First-principles data

compound  space group  observed  functional  result
ZrNiSn  P63mc  ZrNiSn (F-43m): band gap 0.46 eV (activation of high-temperature resistivity)  HSE  theoretical band-gap energy (incl. SOC) 0.00 eV
monoclinic LiMnAlH₆  P2₁/c  -  r²SCAN  magnitude of C_Q(Mn) 67.0 MHz; highest nuclear quadrupole resonance frequency of manganese 18.9 MHz; electric field gradient (EFG) V_zz at aluminum nuclei 3.47 ×10²¹ V/m²; EFG asymmetry parameter η at the Al site 0.23; magnitude of C_Q(Al) 12.3 MHz; highest nuclear quadrupole resonance frequency of aluminum 3.65 MHz
V2Ir5Pt  Amm2  -  r²SCAN  density of states at the Fermi level with spin-orbit coupling 0.51 per eV per atom; binding energy per atom relative to free atoms (SOC included) 6.31 eV/atom
monoclinic Sc₃Cu₂Al₄  C2/m  -  r²SCAN  free-carrier plasma frequency 3.83 eV; Fermi velocity v_F (rms) 3.96 ×10⁵ m/s; ρ_0λ product 14.4 ×10⁻¹⁶ Ω m²; lowest Drude plasma frequency 3.28 eV; maximum Drude plasma frequency 4.33 eV; resistivity × MFP along the best axis 11.7 ×10⁻¹⁶ Ω m²
ErZn5  P63/mmc  -  r²SCAN  ΔE_f -0.3 eV/atom
C6H10NNaO9S  P-1  -  HSE  theoretical electronic band gap 3.4 eV
monoclinic La₄Pd₂In₅  P2/m  -  r²SCAN  spectral width of the indefinite-permittivity range 0.00 eV; average imaginary part of the interband relative permittivity (800–2500 nm) 39
CoPaUS4  P-1  -  r²SCAN  effective electron mass at 7° to the [110] direction 4.5 m0; effective electron mass at 15° to the [1−10] direction 11 m0; effective mass m_n* for electrons 14° away from the c axis 14 m0
NiNb2O6  P42/mnm  -  r2SCAN+U  in-plane electron effective mass m*_ab 4.3 m0; effective electron mass in the c direction 1.0 m0
tetragonal FeGeMoO₆  P4₂nm  -  r2SCAN+U  stiffness matrix element C11 321 GPa; stiffness matrix element C12 199 GPa; stiffness matrix element C13 175 GPa; stiffness matrix element C33 436 GPa; stiffness matrix element C44 128 GPa; stiffness matrix element C66 219 GPa
tetragonal La₂Pd₅Cu₂In  P4/mbm  -  r²SCAN  450 nm reflectance 51 %; 550 nm reflectance 54 %; 633 nm reflectance 55 %; 650 nm reflectance 56 %
tetragonal Ta₆MnRu  I4/mmm  -  r²SCAN  imaginary dielectric function ε_2 (interband only) at 3 eV 21; imaginary dielectric function ε_2 (interband only) at 5 eV 13